DFT results

In(OH)2F (Cc) by r2SCAN+rVV10 -> total magnetic moment per atom 0.0 μ_B/atom
tetragonal TlAu2VO4 (P-421c, tetragonal) by r2SCAN -> calculated band gap E_g 2.4 eV
tetragonal SrFe2O4 (I-4, tetragonal) by r2SCAN+U -> total magnetic moment per atom 0.0 μ_B/atom
hexagonal KLiWO4 (P63, hexagonal) by PBE -> calculated band gap E_g 4.6 eV
monoclinic TiClF3 (C2/m, monoclinic) by r2SCAN+rVV10 -> mean atomic volume 17 Å³/atom
LiCuF2 (R-3m) by r2SCAN -> total magnetic moment per atom 0.0 μ_B/atom
cubic BaSrBiScO6 (F-43m, cubic) by HSE06 -> calculated minimum direct band gap 3.68 eV
orthorhombic FeTlAs (Pmm2, orthorhombic) by r2SCAN+rVV10 -> mass per unit volume 8.65 g cm⁻³, ΔE vs. competing phases 62 meV atom⁻¹, cohesive energy (E_coh) 3.47 eV atom⁻¹, electronic density of states at the Fermi level N(E_F) 0.36 per eV per atom
monoclinic Rb3NaPd2H4 (P21/m, monoclinic) by HSE06 -> calculated band gap E_g 1.1 eV
KMnO4 (Pnma) by r2SCAN -> mean atomic volume 16 Å³/atom; vs measured: volume 16.20 Å³/atom (diffraction)
tetragonal Eu2RhH5 (I4mm, tetragonal), U: 5, valence: 2 by r2SCAN+U, with Eu²⁺ and U = 5 eV -> r2SCAN+U energy of the highest occupied 4f state -1.3 eV, bottom of the unoccupied 4f states (r2SCAN+U) 9.1 eV
trigonal CuCoF6 (P-31c, trigonal) by r2SCAN+U -> mass per unit volume 4.46 g cm⁻³, ΔE vs. competing phases 12 meV atom⁻¹
tetragonal Rb2US4 (I4/mmm, tetragonal) by r2SCAN+rVV10 -> mean atomic volume 31 Å³/atom
rhombohedral Ba2La3As4 (R-3m, rhombohedral), ion: As, by: vacancy, directions: 1 by a learned potential (on structures that it relaxed and DFT didn't) -> As vacancy migration barrier from a machine-learned potential 1.49 eV
monoclinic CrVF4 (P21/c, monoclinic) by r2SCAN+U -> formation energy from the elements -2.8 eV atom⁻¹
rhombohedral TlIBr2 (R-3m, rhombohedral) by r2SCAN+rVV10 -> mass per unit volume 4.52 g cm⁻³, ΔE vs. competing phases 104 meV atom⁻¹, cohesive energy (E_coh) 2.10 eV atom⁻¹
triclinic Hg2Pd2Se3S (P1, triclinic) by optB86b-vdW -> mean atomic volume 23 Å³/atom
orthorhombic CuHgSeI (Pna21, orthorhombic) by HSE06+D3 -> mean atomic volume 27 Å³/atom
trigonal Rb2PtC4 (P-3m1, trigonal) by HSE06 -> calculated minimum direct band gap 1.88 eV
triclinic P4S14 (P1, triclinic) by r2SCAN+D4 -> mass per unit volume 1.90 g cm⁻³, ΔE vs. competing phases 122 meV atom⁻¹
tetragonal Li2ZrF6 (P42/mnm, tetragonal) by r2SCAN -> mass per unit volume 3.51 g cm⁻³, ΔE vs. competing phases 27 meV atom⁻¹, cohesive energy (E_coh) 5.23 eV atom⁻¹
NaCN phase III by r2SCAN -> total magnetic moment per atom 0.0 μ_B/atom
monoclinic KHoBeF6 (P21/m, monoclinic) by r2SCAN+rVV10 (remark: 4f moments left out) -> total magnetic moment per atom 0.0 μ_B/atom
rhombohedral RbScS2 (R-3m, rhombohedral) by r2SCAN+rVV10 -> modulus of rigidity (G) 34 GPa, E-modulus 85 GPa